Computed values

ε-Bi2O3 (Pccn)
functional: r²SCAN
atomic volume: 18.1 Å³ per atom
observed: volume = 17.62 Å³/atom (293 K, diffraction)

Hf1 Pt1 S6 V1 (No. 149)
functional: vdW-DF-C09
D(E) averaged from about 0.2 eV below to about 0.2 eV above E$_F$: 0.397 states/eV per atom
spin polarization around the Fermi energy: 99.48 %
largest local spin magnetic moment μ$_{spin}$: 1.121 Bohr magnetons

Be2 Cd3 Se5 (No. 44)
functional: SG4
hole conductivity effective mass (directional harmonic mean): 0.632 m₀
Voigt–Reuss–Hill shear modulus: 23.05 GPa
modulus of elasticity (Hill average): 60.95 GPa
polycrystalline Poisson's ratio ν (Hill average): 0.322
longitudinal wave speed c$_L$ in a polycrystal: 4.020 km s⁻¹

Mo2TiS6 (P-31m)
functional: r2SCAN+rVV10
D(E) averaged from about 0.2 eV below to about 0.2 eV above E$_F$: 0.472 states/eV per atom

Ag1 Ti2 (No. 65)
functional: HSE
computed band gap: 0.00 eV

ordered CoGa$_{0.8}$Al$_{0.2}$ (No. 123), uniaxial strain ∥ [110]: +1.5%
functional: r²SCAN
atomic volume: 11.5 Å³ per atom

As1 Sc4 Se3 (No. 139)
functional: r²SCAN
elastic stiffness constant C$_{33}$: 181.9 GPa
elastic stiffness constant C$_{44}$: 36.16 GPa
polycrystalline Poisson's ratio ν (Hill average): 0.255
longitudinal wave speed c$_L$ in a polycrystal: 5.579 km s⁻¹
speed of sound (shear waves, polycrystal): 3.200 km s⁻¹
Debye temperature Θ$_D$ from the average sound velocity: 387.1 K

manganese ditelluride (MnTe$_2$) (No. 166)
functional: LDA
net spin moment: 1.00 μB per atom

In1 Lu1 Se2 (No. 166)
functional: HSE
computed direct band gap: 2.028 eV
hole conductivity effective mass (directional harmonic mean): 0.210 m₀

Cl1 In1 Sb2 Se4 (No. 12)
functional: GGA-PBEsol
remark: doubtful
one-third of the trace of the high-frequency dielectric tensor: 13.49
polarization-averaged long-wavelength refractive index: 3.673

Ga2Al6N6AsP (Cm), +3% uniaxial strain along [100]
functional: SOGGA
energy difference ΔE with respect to the unstrained lattice: 8.502 meV atom⁻¹
axial stress under uniaxial loading (tensile positive): 7.164 GPa

Ta2TiSi3C6 (P3m1)
functional: GGA-PBEsol
elastic stiffness constant C$_{44}$: 45.35 GPa
polycrystalline Poisson's ratio ν (Hill average): 0.322
longitudinal wave speed c$_L$ in a polycrystal: 6.926 km s⁻¹
speed of sound (shear waves, polycrystal): 3.546 km s⁻¹
Debye temperature Θ$_D$ from the average sound velocity: 517.4 K